Calculations on V4Os3Co (space group P4/mmm) with r2SCAN yield a magnetization M of 0.52 μB per atom.
With HSE06, we obtain for Ba2GeTe3 (space group P-3m1, trigonal) (at the lattice parameters of Ba2SnTe3) a nearest-neighbor distance averaged over all atoms of 3.363 angstrom and an average distance from the Ge site to its 6 nearest neighbors of 3.202 angstrom.
With r²SCAN-L, we obtain for Ti2MoCoIr2Si3 (space group Amm2) a theoretical E_gap of 0.00 eV.
Calculations on La4CoRh5Sn4 (space group Pm) with r2SCAN (remark: doubtful: it includes the strain energy of another functional's geometry) yield a formation energy of -0.63 eV per atom.
Calculations on A15 V3Au (uniaxial strain ∥ [001]: +1%) with AM05 yield an average DOS within approximately ±0.2 eV of the Fermi level of 1.805 states/eV per atom.
With PBEsol, we obtain for Hf2VGe2 (space group P4/mbm, tetragonal) an average DOS within approximately ±0.2 eV of the Fermi level of 0.527 states/eV per atom, a shear modulus (VRH average) of 99.39 GPa, an aggregate Young's modulus Y (VRH) of 246.6 GPa, a second-order elastic constant C11 of 268.2 GPa, a second-order elastic constant C12 of 110.4 GPa and a second-order elastic constant C13 of 105.3 GPa.
Calculations on ordered Sc0.125Al0.75Ga0.125N (space group P3m1, trigonal) (ε = +3.6% along [0001], all other strain components zero) with r2SCAN yield a median ħω of optical transitions of 8.419 eV, an energy relative to the unstrained structure of 15.51 meV/atom and a σ (uniaxial, tension positive) of 12.70 GPa.
With r²SCAN-L, we obtain for Au3Ga2 (space group P-3m1, trigonal) a volume of 19.3 Å^3/atom.
With HSE06, we obtain for TiCu2Zn (space group P4/mmm, tetragonal) (at the lattice parameters of MnCu2Zn) an average DOS within approximately ±0.4 eV of the Fermi level of 0.567 states/eV per atom.
With LDA, we obtain for KAuSe2O8 (space group P-1, triclinic) (at the lattice parameters of KAuS2O8) a theoretical E_gap of 1.75 eV.
With r²SCAN+D3(BJ)-ATM, we obtain for C9H4Cl3IO (space group P-1, triclinic) (external pressure of 1.5 GPa) a volume of 13.6 Å^3/atom. In the lab, C9H4Cl3IO (P-1) at ambient pressure shows a volume of 15.76 Å³/atom (296 K, diffraction).
With B1WC, we obtain for C18H8N4O2 (space group C2/m) a theoretical E_gap of 2.76 eV.
With HSE06, we obtain for H4SnNBr3 (space group R3, rhombohedral) a volume of 23.4 Å^3/atom.
Calculations on CoNi3Ge2Si2 (space group Amm2, orthorhombic) with rMS-RPBEl (remark: doubtful: it includes the strain energy of another functional's geometry) yield a formation energy of -0.33 eV per atom.
Calculations on BaSrMnZn2As2O2 (space group I4mm, tetragonal) (+1% biaxial strain in (001), no Poisson relaxation) with PBEsol yield an average DOS within approximately ±0.2 eV of the Fermi level of 0.341 states/eV per atom, a spin polarization near the Fermi level of -73.00 %, a largest local spin magnetic moment μ_spin of 4.033 μB, an energy relative to the unstrained structure of 1.860 meV/atom and an average in-plane stress (σxx + σyy)/2 (tensile > 0) of 1.663 GPa.
Calculations on ordered CdSnS0.5Te1.5 (space group P4mm, tetragonal) with PBEsol (remark: doubtful: two programs disagree under PBEsol) yield an optical constant n at 589 nm of 4.353.
Calculations on Mn4FePtCo4 (space group P4mm, tetragonal) with r2SCAN yield a S-wave velocity of the polycrystalline material of 3.147 km/s and a Debye temperature from elastic wave velocities of 454.0 K.
With MACE-MPA-0 (machine-learned potential), we obtain for FeCoSi (space group P6_3/mmc, hexagonal) a shear modulus (VRH average) of 68.90 GPa, an aggregate Young's modulus Y (VRH) of 186.9 GPa, a second-order elastic constant C11 of 359.6 GPa, a second-order elastic constant C12 of 212.2 GPa, a second-order elastic constant C13 of 123.0 GPa and a second-order elastic constant C33 of 331.8 GPa.
With HSE06, we obtain for SiN (space group Pnnm, orthorhombic) an incompressibility of 175 GPa.
Calculations on Y3MnAl3SiGe (space group P-6, hexagonal) (AFM stacking of FM (10-10) layers) with PBEsol yield a D_calc of 4.920 g/cm^3 and a nearest-neighbor distance averaged over all atoms of 2.708 angstrom.
With HSEsol, we obtain for Mn2IrZn2PtAl2 (space group P-4m2, tetragonal) an average DOS within approximately ±0.2 eV of the Fermi level of 0.282 states/eV per atom, a spin polarization near the Fermi level of -16.31 % and a largest local spin magnetic moment μ_spin of 4.072 μB.
Calculations on C22H18N4O6S2 (space group P2_1/c, monoclinic) (ε = +1.5% along [100], all other strain components zero) with rVV10 (remark: doubtful) yield an effective mass of electrons of 5.73 m_e.
Calculations on Cr2Co3 (space group I4/mmm, tetragonal) (external pressure of 5 GPa) with r2SCAN yield an average DOS within approximately ±0.2 eV of the Fermi level of 0.947 states/eV per atom.
Calculations on In7GaAs4Bi4 (space group Pm) with PET-OMAD-S (machine-learned potential) yield a volume of 32.1 Å^3/atom.
Calculations on MgIn2Se4 (space group P-42m, tetragonal) with MACE-MPA-0+D3(BJ) (machine-learned potential) yield a volume of 28.1 Å^3/atom.
Calculations on Ti2VNi3 (space group R-3m) (on the lattice of Zr2VNi3) with PBEsol yield an average DOS within approximately ±0.2 eV of the Fermi level of 1.486 states/eV per atom.
Calculations on TlCrF6 (space group R-3) with HSE06 yield an incompressibility of 22 GPa.
Calculations on AgZnGaS3 (space group Cm, monoclinic) (under biaxial strain of -1% in the (001) plane) with r2SCAN yield a theoretical minimum direct band gap of 1.346 eV.
Calculations on Sr2Bi2O2Se3 (space group C2/m) (+1.5% biaxial strain in the (001) plane) with PBEsol yield a volume of 24.5 Å^3/atom. When unstrained Sr2Bi2O2Se3 (P21/c) is measured, the volume is 24.33 Å³/atom (295 K, diffraction).
Calculations on Pt2RhCoAl4 (space group Cmmm) with PBEsol yield a formation energy of -0.89 eV per atom.
Calculations on MnAuNiAl (space group Pmmm, orthorhombic) with HSE06 (remark: not the ground state; doubtful: it relaxed to a cell whose proportions differ from the given one's by over 8%) yield a formation energy of -0.41 eV per atom.
Calculations on YV2Fe10 (space group Immm, orthorhombic) with PBE yield a largest local spin magnetic moment μ_spin of 2.380 μB. Experiment gives YV2Fe10 (ThMn12 type, I4/mmm) an ordered moment of 1.52 μB (for Fe, 4.2 K, 8f site, neutron diffraction).